1. CaHgOS in No. 186: PBEsol elastic constant C13 50.42 GPa, elastic constant C33 104.0 GPa, elastic constant C44 14.76 GPa, Poisson's ratio (Hill average) 0.366, longitudinal speed of sound in a polycrystal 3.954 km/s, transverse speed of sound in a polycrystal 1.815 km/s
2. ordered Ga0.75Al0.25N in No. 26, [100] axis strained uniaxially by +1.5%: PET-OMAD-S (machine-learned potential) energy relative to the unstrained cell 2.090 meV/atom, uniaxial stress, positive in tension 4.040 GPa
3. lithium manganese nitride Li2MnN2 in No. 164, [1-100] axis strained uniaxially by +1.5%: PET-OMat-S (machine-learned potential) lowest optical phonon at the zone centre (negative if imaginary) 281.0 cm⁻¹
4. LaAuO2 in R-3m, at 10 GPa: SevenNet-l3i5 (machine-learned potential) elastic constant C11 170.8 GPa, elastic constant C12 101.8 GPa, elastic constant C13 125.5 GPa, elastic constant C33 236.8 GPa, elastic constant C44 -7.22 GPa
5. thorium iridium silicide ThIr2Si2 in No. 129, +3% equibiaxial strain in (001): LAK density of states within about 0.2 eV of the Fermi level 0.423 states/eV per atom
6. silver sulfoiodide in No. 146: PET-OMAD-S+D3(BJ) (machine-learned potential) volume 21.1 Å³ per atom [experiment: volume = 23.06 Å³/atom (diffraction)]
7. α-cristobalite germanium(IV) oxide in No. 92: PBEsol energy of formation -1.61 eV per atom [experiment: GeO2 (phase not stated): formation enthalpy = -128.6 kcal/mol (298 K)]
8. Sn4Hf3GeN8 in Pm, +1% biaxial strain in the (100) plane, other dimensions held: LDA mean electron mass 0.50 electron masses
9. ordered Sn0.25Ge0.75Se0.5Te0.5 in No. 6, -2% equibiaxial strain in (001): rev-vdW-DF2 lattice constant a 4.199 Å, lattice constant b 4.066 Å, lattice constant c 12.13 Å, density 6.056 g/cm³, mean distance to the nearest neighbour 2.695 Å, shortest distance from Se to its first shell of neighbours 2.571 Å
10. Au-Ag-In compound Au3Ag4In5 in No. 156: r2SCAN+rVV10 (remark: doubtful: it includes the strain energy of another functional's geometry) energy of formation 0.03 eV per atom
11. Zn2Pb in Fd-3m: LDA volume 18.8 Å³ per atom
12. ordered GaSe0.5S0.5, free-standing 2D crystal, uniaxially strained by +2% along a shortest lattice vector: HSE06 (remark: doubtful) electron affinity 3.65 eV
13. BrGaS, free-standing 2D crystal, biaxially strained in plane by +1%: r²SCAN electron affinity 4.90 eV
14. Pd-Ni compound PdNi in No. 187, +1.5% equibiaxial strain in (10-10): AM05 density of states within about 0.2 eV of the Fermi level 1.976 states/eV per atom, mean Fermi velocity 2.054 10⁵ m/s, spin polarisation near the Fermi level -80.70 %, largest spin moment on one atom 0.816 μB, energy relative to the unstrained cell 5.159 meV/atom, mean in-plane stress, positive in tension 4.300 GPa
15. MgCdHg3ZnTe6 in P1, +1.2% uniaxial strain along [010]: r²SCAN longest distance from Mg to its first shell of neighbours 2.806 Å, mean transverse strain -0.387 %
16. WMoO6 in P21/m, -1% biaxial strain in the (001) plane: PBEsol longest distance from O to its first shell of neighbours 1.897 Å, strain normal to the (001) plane 0.831 %
17. hafnium zirconium niobium oxide Hf2ZrNbO8 in No. 115, -0.5% equibiaxial strain in (110): PET-OMAD-S (machine-learned potential) volume 10.7 Å³ per atom
18. hafnium tantalum selenide HfTaSe4, free-standing 2D crystal: LDA density of states within about 0.2 eV of the Fermi level 0.365 states/eV per atom
19. Fe-Pt-Ni compound Fe2PtNi5 in No. 123: PBE (remark: doubtful: it includes the strain energy of another functional's geometry) energy of formation -0.12 eV per atom
20. SSeTlYb in No. 160: MACE-MPA-0 (machine-learned potential) energy of formation -1.09 eV per atom
21. ordered W0.25Mo0.75Te2 in No. 6: r2SCAN+D3(BJ) energy of formation -0.24 eV per atom
22. lanthanum lutetium tantalum oxide LaLuTa2O8 in No. 5: r2SCAN+rVV10 (remark: doubtful) mean electron mass 1.53 electron masses
23. BCuO2 in No. 14: PBEsol hole mass (harmonic mean over directions) 2.578 m_e
24. MoSSe in No. 187, +1.6% equibiaxial strain in (0001): PBE+D3(BJ) strain normal to the (0001) plane -0.574 %